Compound	Space group	Case	Functional	Remark	Result	measured
AlCu2InS4	P-3m1	-	SevenNet-l3i5 (machine-learned potential)	-	atomic volume 21 A^3/atom	-
Mo2N3W	P-6m2	-	DFT-PBEsol	without LO-TO splitting	top zone-centre optical mode 635 1/cm	-
Pt3Ni4	Cm	no spin	DFT-PBE	-	atomic volume 13 A^3/atom	-
Sn2PtS5Se	P3m1	+0.5% uniaxial strain along [0001]	PBE+D3(BJ)	-	atomic volume 21 A^3/atom	-
Ga2GeTe4	I-4m2	pressure: 4 GPa	DFT-PBE	doubtful	DOS near E_F (about ±0.2 eV) 0.462 states/eV per atom	-
Mo3N4W	P-6m2	-	DFT (LDA)	-	K_0 403 GPa	-
Ge5Si3	P3m1	uniaxial strain ∥ [11-20]: -2.4%	GFN1-xTB (tight binding)	-	minimum optical phonon frequency ω_min at the Γ point (imaginary modes negative) 46.47 1/cm	-
Fe2Ni3Pt3	Cmmm	-	EAM (force field)	-	atomic volume 12 A^3/atom	-
FeNi	Fd-3m	-	RPBE	-	magnetization M 1.7 Bohr magnetons per atom	Fe0.5Ni0.5 (alloy, Fm-3m): saturation moment per atom = 1.69 μB (experimental value quoted from Swartzendruber et al.)
Al11Ta2Ti3	P4mm	uniaxial strain ∥ [100]: +2.4%	DFT-PBEsol	-	c lattice constant 16.46 angstrom; density ρ 5.273 g/cm^3; average nearest-neighbour interatomic distance 2.768 angstrom; shortest Al nearest-neighbour distance 2.754 angstrom; maximum first-shell bond length around aluminum 2.927 angstrom; mean transverse strain ε_trans -0.651 %	-
germanium-II	-	-	rSCAN	-	DOS near E_F (about ±0.2 eV) 0.368 states/eV per atom; average electron speed at the Fermi level 14.25 10⁵ m/s	-
MnO	R-3m	-1% uniaxial strain along [11-20]	SCAN	-	magnetization M 0.0 Bohr magnetons per atom	-
MoSi2-type AlAu2	I4/mmm	-	DFT-PBEsol	without LO-TO splitting	top zone-centre optical mode 201 1/cm	-
MgO3Zn2	P6_3mc	-	DFT (r2SCAN)	-	cell parameter a 3.253 angstrom; c lattice constant 15.51 angstrom; density ρ 4.743 g/cm^3; average nearest-neighbour interatomic distance 1.972 angstrom; shortest Zn nearest-neighbour distance 1.976 angstrom; maximum first-shell bond length around zinc 1.986 angstrom	-
SrNbSbS6	P312	+1.5% uniaxial strain along [0001]	DFT (LDA)	-	mean transverse strain ε_trans -0.308 %	-
LiSr2Mn3O6	Fmmm	-	PBE+U	-	cell parameter a 8.219 angstrom; length of lattice vector b 11.18 angstrom; c lattice constant 14.05 angstrom	-
O4SiSn	P2	-	DFT-PBEsol	-	density ρ 3.956 g/cm^3; average nearest-neighbour interatomic distance 1.714 angstrom; cell parameter a 5.473 angstrom; length of lattice vector b 5.512 angstrom; c lattice constant 8.891 angstrom; β angle of the conventional unit cell 98.32 °	-
SeTe	P3_221	-1.6% isotropic strain within the (0001) plane	PBE+D3(BJ)	-	minimum optical phonon frequency ω_min at the Γ point (imaginary modes negative) 40.52 1/cm	-
Ge3PtSr	I4mm	-	PET-OMat-S (machine-learned potential)	-	atomic volume 21 A^3/atom	-
CuMn2SbSe4	Cm	-	DFT-PBEsol	-	density ρ 5.455 g/cm^3; average nearest-neighbour interatomic distance 2.440 angstrom; cell parameter a 13.82 angstrom; length of lattice vector b 4.088 angstrom; c lattice constant 6.590 angstrom; β angle of the conventional unit cell 92.81 °	-
scandium tantalate	P2_1	uniaxial strain ∥ [100]: +0.5%	DFT-PBE	doubtful	hole effective mass (harmonic mean over directions) 3.073 m0	-
copper indium oxide	R3m	pressure: 1.5 GPa	DFT-PBE	-	atomic volume 14 A^3/atom	CuInO2 (R-3m) at ambient pressure: volume = 13.60 Å³/atom (diffraction)
AlAsBN	P-6m2	pressure: 4.5 GPa	PBE+D3	without LO-TO splitting	top zone-centre optical mode 977 1/cm	-
cupric oxide	-	2D sheet	hybrid DFT (HSE06)	doubtful: this k-mesh is coarse for a metal	workfunction 4.8 eV	-
NbSi4VZr2	Pmmm	-	DFT-PBE	-	heat of formation -0.4 eV per atom	-
InNi2Sb	Pmm2	pressure: 4 GPa	DFT-PBE	-	DOS near E_F (about ±0.2 eV) 0.396 states/eV per atom; average electron speed at the Fermi level 5.294 10⁵ m/s	-
Cu2Al3	P-3m1	-	DFT-PBE	-	atomic volume 15 A^3/atom	-
Th2FeN3	Immm	-	MACE-MPA-0 (machine-learned potential)	-	K_0 181 GPa	-
Sr2ZnS3	Pnma	-	DFT-PBE	-	atomic volume 24 A^3/atom	-
AsNa3Se3	R3c	-	DFT-PBEsol	-	electron effective mass 0.90 m0	-
AlN3ScY	P3m1	-	DFT (r2SCAN)	-	stiffness matrix element C13 92.90 GPa; stiffness matrix element C33 449.2 GPa; stiffness matrix element C44 125.8 GPa; VRH Poisson's ratio 0.254; speed of sound (longitudinal, polycrystalline) 8.613 km/s; polycrystalline transverse sound velocity 4.944 km/s	-
copper iodide	-	2D sheet	PBEsol+D3	-	average in-plane Young's modulus of the sheet 30.08 N/m	-